crystal	space group	theory	result	observed
In2GaF5	C2/c	r2SCAN+rVV10	energy above hull 35 meV/atom; cohesive energy 3.98 eV/atom; density 4.93 g/cm³	-
VNbBa₂O₆	I4/mmm, tetragonal	r2SCAN+U	energy above hull 0.0 meV/atom; density 6.43 g/cm³	-
SrCaCo(PO4)2	P-1	r2SCAN+U	energy above hull 18 meV/atom; density 3.81 g/cm³	-
TiRbBr₃	P1̄, triclinic	r2SCAN+U+rVV10	energy above hull 0.0 meV/atom; density 4.02 g/cm³	-
GdNa₂Cl₅	Pnma, orthorhombic	r²SCAN	energy above hull 8 meV/atom; cohesive energy 3.93 eV/atom; density 3.33 g/cm³	-
Zn₂La₂SbAsO₂	P4mm, tetragonal	r²SCAN	energy above hull 7 meV/atom; cohesive energy 4.75 eV/atom; density 6.54 g/cm³; formation energy with spin-orbit coupling -2.009 eV/atom	-
WO₃ (tungsten(VI) oxide)	Cmcm, orthorhombic	r²SCAN	energy above hull 0.0 meV/atom; cohesive energy 6.43 eV/atom; density 6.88 g/cm³; formation energy with spin-orbit coupling -2.293 eV/atom	WO3 (P21/c): cohesive energy = 6.3217 eV per atom (atomisation enthalpy at 298 K), formation enthalpy = -842.9 kJ/mol, or -2.184 eV/atom; WO3 (monoclinic, P21/c): density = 7.2 g/cm³
Sr3BN3	P4/mmm	r²SCAN	energy above hull 0.0 meV/atom; cohesive energy 4.82 eV/atom; density 4.27 g/cm³	-
PtK₂As₂	Cmcm, orthorhombic	r2SCAN+rVV10	energy above hull 8 meV/atom; cohesive energy 3.41 eV/atom; density 5.15 g/cm³; formation energy with spin-orbit coupling -0.581 eV/atom	-
CdBa₂B₆O₁₂	R3̄, rhombohedral	r²SCAN	energy above hull 0.0 meV/atom; cohesive energy 6.34 eV/atom; density 4.18 g/cm³	-
Ag₃SbSe₂S₂	C2, monoclinic	r2SCAN+rVV10	energy above hull 42 meV/atom; cohesive energy 3.12 eV/atom; density 5.70 g/cm³; formation energy with spin-orbit coupling -0.137 eV/atom	-
Mg₂CoH₅ (magnesium cobalt hydride)	P4/nmm, tetragonal	r²SCAN	energy above hull 0.0 meV/atom; cohesive energy 2.78 eV/atom; density 2.93 g/cm³	density = 2.882 g/cm³